formula & space group & system & theory & result & lab value \\
\hline
rhombohedral LaLuO₂F₂ & R3̄m, No. 166 & - & DFT-PBE & net magnetization 0.00 μB per atom & - \\
monoclinic Sc₇U₂S₁₀ & Pm, No. 6 & - & r2SCAN+rVV10 & formation energy per atom -2.10 eV atom⁻¹ & - \\
monoclinic CrMn₃P₄ & Pm, No. 6 & - & DFT-PBE & formation energy per atom -0.60 eV atom⁻¹ & - \\
orthorhombic YAu & Pnma, No. 62 & - & DFT-PBE & formation energy per atom -0.90 eV atom⁻¹ & - \\
La2OsI2 & R-3m & - & DFT-PBE & net magnetization 0.00 μB per atom & - \\
tetragonal AgInCr₂Te₄ & I4̄2m, No. 121 & - & r2SCAN+rVV10 & ρ 5.50 g/cc; energy relative to competing phases 178 meV per atom; atomisation energy per atom 3.13 eV atom⁻¹; electronic DOS g(E_F) 0.38 per eV per atom & - \\
Cu2As2O7 & C2/m & - & DFT-PBEsol & highest magnetic moment on any atom 0.56 μB; J_s 0.00 T; energy change from FM to the most stable non-FM ordering -46 meV per magnetic atom & - \\
orthorhombic TaCoNi & Imma, No. 74 & - & DFT-PBE & net magnetization 0.00 μB per atom & - \\
wurtz-stannite Cu₂MnSiS₄ & - & - & r2SCAN+rVV10 & average volume per atom 18.2 Å3/atom & - \\
cubic Pu₃Si & Pm3̄m, No. 221 & - & DFT (r2SCAN) & formation energy per atom -0.48 eV atom⁻¹ & - \\
rhombohedral Rb₃Au₃Sb₂ & R3̄m, No. 166 & - & DFT (r2SCAN) & formation energy per atom -0.55 eV atom⁻¹ & - \\
orthorhombic RbSbTeO₆ & Imma, No. 74 & - & DFT-PBE & formation energy per atom -1.31 eV atom⁻¹ & - \\
monoclinic Ni₂MnSe₄ & C2/m, No. 12 & - & r2SCAN+rVV10 & formation energy per atom -0.48 eV atom⁻¹ & - \\
hexagonal Hf₅Zn₃ & P6₃/mcm, No. 193 & - & DFT (r2SCAN) & net magnetization 0.00 μB per atom & - \\
monoclinic SrCaMnSb₂ & Cc, No. 9 & - & DFT (r2SCAN) & ρ 4.61 g/cc; energy relative to competing phases 32 meV per atom; atomisation energy per atom 3.39 eV atom⁻¹ & - \\
orthorhombic CoB & Pnma, No. 62 & - & DFT-PBE & ρ 7.48 g/cc; energy relative to competing phases -154 meV per atom; atomisation energy per atom 6.03 eV atom⁻¹; electronic DOS g(E_F) 0.14 per eV per atom & density 7.25 g/cm³ (orthorhombic) \\
BaCaMnH7 & P-421m & - & DFT-PBEsol & net magnetization 0.00 μB per atom & - \\
Cs3GdSe3 & P63/m & - & r2SCAN+rVV10 & average volume per atom 50.0 Å3/atom & - \\
monoclinic BaMn₂H₂ & C2/m, No. 12 & - & DFT (r2SCAN) & average volume per atom 17.9 Å3/atom & - \\
rhombohedral NaRhS₂ & R3̄m, No. 166 & - & DFT-PBE & computed minimum direct band gap 0.97 eV & - \\
monoclinic LiBa₂IrGe₂ & P2₁, No. 4 & - & DFT-PBE & average volume per atom 27.5 Å3/atom & - \\
ilmenite-type TlSbO₃ & - & - & r2SCAN+rVV10 & formation energy per atom -1.43 eV atom⁻¹ & - \\
hexagonal Mn₃Fe₃SiAs₂ & P6̄2m, No. 189 & - & DFT (r2SCAN) & highest magnetic moment on any atom 3.28 μB; J_s 1.44 T; Fermi-level spin polarization magnitude 30 %; energy change from FM to the most stable non-FM ordering 34 meV per magnetic atom & - \\
RbCuSb2Se2S2 & Cmcm & - & r2SCAN+rVV10 & net magnetization 0.00 μB per atom & - \\
tetragonal ScMgGe & I4/mmm, No. 139 & - & DFT (r2SCAN) & bulk modulus K 77 GPa & - \\
CsRuO3 & P-6m2 & transition: Néel & PBE force theorem & θ_CW (magnetic force theorem) -152 K; spin-wave bandwidth (magnetic force theorem) 306 meV; spin-wave velocity (magnetic force theorem) 146.5 km/s & - \\
LaYS3 & Cmcm & - & hybrid DFT (HSE06) & computed minimum direct band gap 2.06 eV & LaYS3 (P21/m): band gap 2.0 eV (at an unstated temperature) \\
(SeCl3)(SO3Cl) & P3 & - & r2SCAN+D4 & formation energy per atom -0.75 eV atom⁻¹ & - \\
trigonal TiSbTe₂ & P3̄m1, No. 164 & - & r2SCAN+rVV10 & net magnetization 0.00 μB per atom & - \\
Sr2CuAlO4 & P4/mmm & - & AFQMC on cohesion (against r2SCAN+rVV10) & AFQMC correction to the cohesive energy -0.27 eV atom⁻¹ & - \\
triclinic Na₃VO₂(HIO₆)·5H₂O & P1̄, No. 2 & - & hybrid DFT (HSE06) & computed energy gap 4.57 eV & - \\
rhombohedral Cs₁₂Cr₅O₁₆F₇ & R3, No. 146 & - & r2SCAN+U & computed minimum direct band gap 2.70 eV & - \\